Computed values

Q: What does DFT-PBEsol give for rhombohedral indium lead iodide In₂PbI₆ (R3, rhombohedral)?
A: The C33 is 17.94 GPa, the C44 is 5.75 GPa, the Poisson's ratio (Voigt–Reuss–Hill average) is 0.353, the aggregate compressional wave velocity V_P is 1.740 km/s, the shear sound speed (polycrystalline) is 0.830 km/s and the elastic Debye temperature θ_D is 81.14 K.

Task: estimate the r2SCAN+SOC result for monoclinic cesium rubidium gold phosphide Cs₃RbAu₂P₂ (Pm, monoclinic).
Answer: calculated band gap 0.88 eV

Task: estimate the M08-SO result for cubic sodium lithium titanium sulfide NaLi₃TiS₄ (P4̄3m, cubic).
Answer: calculated direct gap E_g,dir 6.408 eV

Q: What does DFT-r2SCAN give for MgLaCuP2 (P3m1) (-2.4% biaxial strain in the (11-20) plane) (remark: without LO-TO splitting)?
A: The ω_max(Γ) is 396 cm^-1.

Q: What does r2SCAN+D3(BJ) give for monoclinic C₂H₂O₄ (P2₁/c, monoclinic) (at 3 GPa) (remark: without LO-TO splitting)?
A: The ω_max(Γ) is 2782 cm^-1.

Task: estimate the DFT-r2SCAN result for orthorhombic Ta₆VCr₂Co₃ intermetallic (Immm, orthorhombic) (remark: doubtful).
Answer: density of electronic states g(E) within roughly 0.4 eV on either side of the Fermi level 0.649 states/eV per atom, degree of spin polarisation around E_F 46.39 %, maximum zone-centre phonon frequency ω_max of the modelled cell 282.8 cm^-1, maximum spin magnetic moment on a single atom 1.365 Bohr magnetons and mixing enthalpy with respect to Fm3̄m Ta₂CrCo and Fm3̄m Ta₂VCo 3.834 meV atom⁻¹

Task: estimate the DFT (LDA) result for tetragonal PdAuZn intermetallic (I4mm, tetragonal) (+1.5% biaxial strain in the (001) plane).
Answer: average volume per atom 14.6 Å³ per atom

Task: estimate the DFT-PBEsol result for tetragonal barium strontium calcium oxide BaSr₂CaO₄ (P4/mmm, tetragonal).
Answer: m_e* 0.52 m_0

Q: What does DFT-r2SCAN give for CsK3H4S4 (R3m)?
A: The hole effective mass (harmonic mean over directions) is 1.110 m_0, the maximum zone-centre phonon frequency ω_max of the modelled cell is 2657 cm^-1 and the mixing enthalpy with respect to R3m KHS and R3m CsHS is 23.44 meV atom⁻¹.

Q: What does HISS+SOC give for monoclinic HfO₂ (P2₁/c, monoclinic) (+3% shear strain between [100] and [010])?
A: The calculated direct gap E_g,dir is 6.595 eV.
Experiment gives unstrained HfO2 (monoclinic, P21/c) a smallest direct gap of 5.61 eV (powder, 300 K, diffuse reflectance).

Q: What does DFT-r2SCAN give for MgPd5As (P4/mmm)?
A: The lowest Γ-point phonon frequency excluding acoustic modes (imaginary reported as negative) is 90.00 cm^-1.

Task: estimate the SG4 result for monoclinic Cd₂Si₂PSb₂As (C2, monoclinic).
Answer: incompressibility 61 GPa

Task: estimate the DFT-HSE06 result for trigonal Al₂CaSi₂O₈ (P3̄, trigonal) (remark: without LO-TO splitting).
Answer: ω_max(Γ) 1187 cm^-1

Task: estimate the EAM (force field) result for PtAl4 (I4/mmm) (remark: without LO-TO splitting).
Answer: ω_max(Γ) 302 cm^-1

Task: estimate the PET-OMAD-S (machine-learned potential) result for Ir2InSn (P4/mmm).
Answer: isotropic shear modulus μ (Hill approximation) 61.82 GPa, Young's modulus (Voigt–Reuss–Hill average) 167.2 GPa, C11 255.3 GPa, C12 158.4 GPa, C13 150.8 GPa and C33 265.7 GPa

Q: What does DFT-r2SCAN give for rhombohedral Fe₅Co₃ intermetallic (R32, rhombohedral)?
A: The average volume per atom is 11.6 Å³ per atom.